Calculated properties

Crystal & Symmetry & System & experiment & Functional & Remark & Result \\
\hline
tetragonal YNbO$_4$ & No. 88 & under 4 GPa & YNbO4 (monoclinic fergusonite, C2/c) at ambient pressure: band gap 4.55 eV (powder, UV-vis diffuse reflectance) & AM05 & - & theoretical band gap E$_g$ 3.77 eV \\
L12-ordered Au$_3$Cu & - & ε$_{biax}$ = +1% in the (111) plane & - & PBEsol & doubtful & density of states within about 0.2 eV of the Fermi energy 0.309 states/eV per atom; mean Fermi speed 8.605 10⁵ m/s; strain energy per atom 0.949 meV/atom \\
PbLaAgS$_2$Se & No. 63 & - & - & HSE06 & - & atomic volume 26.1 Å³ per atom \\
PtTaF$_6$ & No. 12 & ε$_{biax}$ = -3.6% in the (100) plane, all other strains zero & - & r2SCAN+rVV10 & - & theoretical band gap E$_g$ 0.00 eV \\
Se & Pm-3m & - & Se (P3121): bulk modulus 9.097 GPa & HSE03 & - & K$_0$ 80 GPa \\
BaWSe$_3$ & No. 221 & - & - & r2SCAN & - & density of states within about 0.2 eV of the Fermi energy 0.525 states/eV per atom; modulus of rigidity (Hill average) 28.17 GPa; Hill Young's modulus E$_H$ 75.96 GPa; elastic stiffness c11 112.7 GPa; elastic stiffness c12 68.95 GPa; elastic stiffness c44 33.37 GPa \\
Nb$_5$Pb & No. 65 & ε$_{biax}$ = +1% in the (010) plane & - & PBEsol & - & atomic volume 18.6 Å³ per atom \\
K$_4$NiO$_4$ & No. 12 & alternating spin-up and spin-down (110) planes & - & r2SCAN & - & magnetization M 0.00 μB/atom \\
As$_4$SO$_7$ & No. 2 & - & - & SOGGA & - & theoretical band gap E$_g$ 2.85 eV \\
Ni$_4$CoSn & No. 12 & - & - & SevenNet-0 (machine-learned potential) & - & atomic volume 12.2 Å³ per atom \\
MgBeMn$_2$Te$_4$ & No. 8 & uniaxial strain ε = +3% along [010] & - & r2SCAN50 & - & theoretical band gap E$_g$ 4.90 eV \\
SrAgAl & No. 189 & - & - & PBEsol & - & elastic stiffness c33 94.30 GPa; elastic stiffness c44 33.98 GPa; polycrystalline Poisson's ratio ν (Hill average) 0.274; polycrystalline longitudinal sound velocity 3.975 km/s; polycrystalline shear wave velocity 2.218 km/s; Debye characteristic temperature from elastic data 255.1 K \\